## orthorhombic Pd₈Ge₃Si (space group Pmm2, No. 25)
MACE-MPA-0 (machine-learned potential) results
average volume per atom: 15.2 A^3/atom

## Tl2InGaSe4 (space group I-42m)
vdW-DF-cx results
average volume per atom: 26.3 A^3/atom

## MoReS2Se2 (space group P-6m2), -1% biaxial strain in the (0001) plane
r²SCAN+D3(BJ) results
average volume per atom: 18.5 A^3/atom

## Li2Ca2Mg2O5 (space group P-3m1)
DFT-PBE results
E_f: -2.52 eV per atom

## trigonal Mg₂STe (space group P3m1, No. 156)
DFT-PBEsol results
theoretical density: 3.137 g/cm^3
nearest-neighbor distance averaged over all atoms: 2.549 Å
lattice parameter a: 4.256 Å
unit cell dimension c: 21.08 Å
⟨d⟩ from the Mg site to its 4 NNs: 2.624 Å

## GaN (gallium(III) nitride), at 3 GPa
PBE0@PBE results
calculated minimum direct energy gap: 3.715 eV
measured: GaN (wurtzite, P63mc) at ambient pressure: band gap = 3.5 eV

## beta-pearl ash
WC results
calculated minimum direct energy gap: 3.776 eV

## Co4GeSi3 (space group R3)
PBE0 results
remark: doubtful: the step to a band edge, which was taken from another method's bands, may not hold here
calculated minimum direct energy gap: 0.717 eV

## rhombohedral Sc₄InN₅ (space group R3̄m, No. 166), -2% biaxial strain in the (0001) plane
DFT-PBE results
remark: doubtful
strain energy E_s: 14.19 meV/atom

## tetragonal AgNa₂N (space group P4/mmm, No. 123)
DFT (LDA) results
electronic density of states at the Fermi level N(E_F): 0.252 states/eV per atom
average Fermi velocity: 2.361 10⁵ m/s

## hexagonal MnRuAs (space group P6̄2m, No. 189), -1.5% biaxial strain in the (0001) plane
DFT-PBEsol results
net magnetic moment μ: 1.27 μB/atom
measured: unstrained MnRuAs (Fe2P type, P-62m): saturation moment per atom = 1.3 μB

## MoSn2 (space group P6222)
DFT-r2SCAN results
E_f: 0.22 eV per atom

## SnS, sheet, +0.75% biaxial strain in its plane
DFT (LDA) results
remark: doubtful
m_e*: 0.16 m_0

## hexagonal Sc₃In₂Ga₃ (space group P6̄m2, No. 187), +2% uniaxial strain along [0001], other dimensions held
DFT (LDA) results
nearest-neighbor distance averaged over all atoms: 2.884 Å
shortest In nearest-neighbour distance: 2.979 Å
longest In–X distance (X = first-shell neighbor): 3.162 Å

## monoclinic NaAg₄Br₅ (space group C2/m, No. 12), +2.4% biaxial strain in the (001) plane
GFN1-xTB (tight binding) results
strain energy E_s: 3.914 meV/atom
half-trace of the in-plane stress tensor (compression negative): 1.057 GPa

## trigonal Cd₃Zn₃Se₂Te₄ (space group P3m1, No. 156)
Stillinger-Weber (force field) results
G_Hill: 21.22 GPa
VRH Young's modulus: 55.72 GPa
C11: 81.49 GPa
C12: 35.95 GPa
C13: 32.62 GPa
C33: 81.14 GPa

## rhombohedral NaSbS₂ (sodium metathioantimonite) (space group R3̄m, No. 166)
rev-vdW-DF2 results
E_f: -0.78 eV per atom

## trigonal K₂PtC₂ (space group P3̄m1, No. 164)
MACE-MPA-0 (machine-learned potential) results
average volume per atom: 24.4 A^3/atom

## tetragonal Ba₃Sn₂ (space group P4₃2₁2, No. 96), +1% uniaxial strain along [001]
DFT-r2SCAN results
lattice parameter a: 6.648 Å
unit cell dimension c: 18.24 Å
theoretical density: 5.350 g/cm^3
nearest-neighbor distance averaged over all atoms: 3.336 Å
shortest Ba nearest-neighbour distance: 3.530 Å
longest Ba–X distance (X = first-shell neighbor): 4.660 Å

## trigonal Lu₂O₃ (lutetium(III) oxide) (space group P3̄m1, No. 164)
vdW-DF results
calculated minimum direct energy gap: 3.741 eV
measured: Lu2O3 (Ia-3): band gap = 5.5 eV

## tetragonal CuFeOTe (space group P4/nmm, No. 129)
rev-vdW-DF2 results
density of electronic states g(E) within roughly 0.2 eV on either side of the Fermi level: 0.902 states/eV per atom
spin polarization around the Fermi energy: -59.45 %
maximum local spin moment: 3.075 μ_B

## rutile VO2 (space group P42/mnm), started as P21/c
DFT-PBE results
net magnetic moment μ: 0.33 μB/atom

## cubic Cs₃Rb (space group Fm3̄m, No. 225)
DFT-PBEsol results
calculated energy band gap: 0.00 eV

## MnFe2Co3 (space group Cmmm)
MEAM (force field) results
lowest Γ-point phonon frequency excluding acoustic modes (imaginary reported as negative): 72.62 1/cm